First-principles data

We ran DFT-r2SCAN on MgTi5As2O16 (No. 65) and found that its E_form is -2.7 eV atom⁻¹. We ran r2SCAN+rVV10 on tetragonal Rb2TeI6 (P4/mnc) and found that its calculated electronic band gap is 1.6 eV. As measured, it has an optical gap of 1.46 eV (300 K, diffuse reflectance). We ran r2SCAN+rVV10 on ZrNi4P2 (No. 136) and found that its spin polarization of the current (negative for minority spin) is 0.0 %, its rms Fermi velocity is 2.47 10⁵ m/s, its smallest principal plasma frequency is 3.27 eV, its resistivity–MFP product is 12.0 10⁻¹⁶ Ω m², its (ρλ)_min (best transport axis) is 10.7 10⁻¹⁶ Ω m² and its resistivity × electron MFP, worst axis is 12.7 10⁻¹⁶ Ω m². We ran DFT-r2SCAN on AgMoO2(AsO4) (No. 2) and found that its mass density is 5.19 g cm⁻³ and its cohesive energy is 4.61 eV atom⁻¹. We ran DFT-r2SCAN on Mn3As2 (No. 38) and found that its magnetic moment is 0.0 μB per atom. In experiments on Mn3As2 (C2/m), the net moment is 0.198 μB/atom (in a field of 10 kOe, at a low temperature, by magnetometry, on a powder). When ThRu3C (No. 221) is calculated with DFT-r2SCAN, the E_form is -0.3 eV atom⁻¹. When ThAu2Pb (No. 225) is calculated with DFT-r2SCAN, the mass density is 14.52 g cm⁻³, the formation energy with respect to competing phases is 12 meV/atom, the cohesive energy is 4.49 eV atom⁻¹ and the DOS at the Fermi level is 0.35 per eV per atom. When LiH2PO2 (C2/m) is calculated with r2SCAN+D4, the mean atomic volume is 12 A^3/atom. As measured, it has a volume of 12.86 Å³/atom (293 K, diffraction).